We ran WC on Bi₂SeO₆ [Ccce, no. 68] (remark: doubtful: it includes the strain energy of another functional's geometry) and found that its E_form is -1.0 eV/atom.
When PbCuSeF [P4/nmm] is calculated with PBEsol, the hole effective mass m_h* harmonically averaged over directions is 0.850 mₑ, the isotropic shear modulus μ (Hill approximation) is 21.80 GPa, the VRH Young's modulus is 59.56 GPa, the elastic modulus C11 is 121.1 GPa and the elastic modulus C12 is 53.23 GPa.
We ran r2SCAN on Fe₅Pt₄Ni [Pmmm, no. 47] ((001) biaxial strain, ε = +1.2%) and found that its magnetization M is 1.8 μB per atom.
When In₂Sb₂Al₃As₇ [R3m, no. 160] is calculated with HSE06, the calculated bandgap is 0.0 eV.
We ran SevenNet-l3i5 (machine-learned potential) on Sc₂CoSiGe [C2/m, no. 12] and found that its E_form is -0.9 eV/atom.
We ran LDA on CrPSe₃ [C2/m, no. 12] and found that its density of electronic states g(E) within roughly 0.2 eV on either side of the Fermi level is 0.380 states/eV per atom, its spin polarisation near the Fermi level is -8.57 % and its largest single-site spin moment (m_max) is 2.555 μB.
We ran PBEsol on Bi₁₂ZrO₂₀ [I23, no. 197] and found that its m_e* is 0.49 mₑ.
We ran AM05 on MgZrNi₂ [P4₂/mmc, no. 131] (remark: doubtful: it includes the strain energy of another functional's geometry) and found that its energy relative to the Fm3̄m ordering is 68.00 meV per atom.
When Sc₅AsS₄ [Immm, no. 71] is calculated with r2SCAN, the E_form is -2.0 eV/atom.
We ran optPBE-vdW on C₃S₈ [P1̄, no. 2] (external pressure of 3 GPa) and found that its volume per atom is 18 Å³/atom. Measurements on C3S8 (P-1) at ambient pressure find a volume of 20.98 Å³/atom (diffraction).
When Ba₂Sb₃AsP₂ [P1, no. 1] is calculated with HSE06, the volume per atom is 31 Å³/atom.
We ran SevenNet-l3i5 (machine-learned potential) on Mo₅Al₂C₃ [R3̄m, no. 166] and found that its E_form is -0.1 eV/atom.
When Cd2Zn4S3Se3 [P3m1] is calculated with r2SCAN, the hole effective mass m_h* harmonically averaged over directions is 0.432 mₑ.
We ran WC on Pb₄SbAsBr₂ [I4̄m2, no. 119] ((001) biaxial strain, ε = +4.5%) and found that its elastic strain energy is 38.44 meV per atom and its average in-plane normal stress (+ tensile, − compressive) is 3.819 GPa.
We ran HSE06 on Ta2NbW5 [Cmmm] and found that its density of electronic states g(E) within roughly 0.4 eV on either side of the Fermi level is 0.468 states/eV per atom.
We ran PBEsol on Cr3GaTiSe8 [R3m] (spins up-up-down) and found that its mean distance to the closest neighbouring atom is 2.431 Å.